Calculated properties

Compound, Symmetry, Theory, Average volume per atom [Å³/atom], experimental value
Sn2Ti3N5, "C2/m, No. 12", PET-OMat-S (machine-learned potential), 12.6, -
lanthanum orthoniobate, "Cmc21, No. 36", MACE-MPA-0+D3(BJ) (machine-learned potential), 13.9, LaNbO4 (C2/c): volume = 13.85 Å³/atom (diffraction)
AlZnSbTe, "Cm, No. 8", GGA-PBEsol, 28.7, -
Ru3OsTi4Hf8, "I4/mmm, No. 139", BEEF-vdW, 18.5, -
LuLiTe2, "P-3m1, No. 164", PET-MAD-S 1.6 (machine-learned potential), 27.4, -
HgAg2SiOTe2Se, "Cm, No. 8", GGA-PBEsol, 26.1, -
Nb8TaTi2, "C2/m, No. 12", r²SCAN, 17.8, -
PtPd2Yb, "P4/mmm, No. 123", HSE12s, 17.4, -
Pt2Ti4SiGe3, "Amm2, No. 38", GGA-PBEsol, 15.2, -
Ir4In2EuGe4, "I-42m, No. 121", GGA-PBEsol, 18.8, -
Al4NP2Sb, Pmm2, GGA-PBEsol, 19.0, -
PdNi5C2, "C2, No. 5", r²SCAN, 10.2, -
distorted perovskite strontium hafnium sulfide, -, PET-OMat-S+D3(BJ) (machine-learned potential), 22.7, -
Cs4H2FBr, Pmmm, GGA-PBEsol, 34.6, -
Mg2SSe, Pmmn, SevenNet-0 (machine-learned potential), 19.4, -
Zn2HgMg2Te5, "Imm2, No. 44", r2SCAN+rVV10, 31.4, -
IrTi2Ge2, "P4/mnc, No. 128", PET-OMat-S (machine-learned potential), 15.6, -
hafnium titanate, "P4/nbm, No. 125", PET-OMAD-S (machine-learned potential), 10.2, -
Rb2TeBr4I2, "I4/m, No. 87", HSE, 40.6, -
high-pressure δ-divanadium pentoxide, -, r²SCAN, 10.2, V2O5 (Pmmn): volume = 12.65 Å³/atom (diffraction)
Al8Si, "I4/mmm, No. 139", PET-OMat-S (machine-learned potential), 16.1, -
magnesium diiodide, "P3m1, No. 156", HSE06+D3, 35.3, "MgI2 (P-3m1): volume = 34.18 Å³/atom (150 K, diffraction)"
Sn2InAlBa2H2, "Pm, No. 6", HSE, 25.5, -
strontium nitride fluoride, "Fd-3m, No. 227", HSE, 18.9, -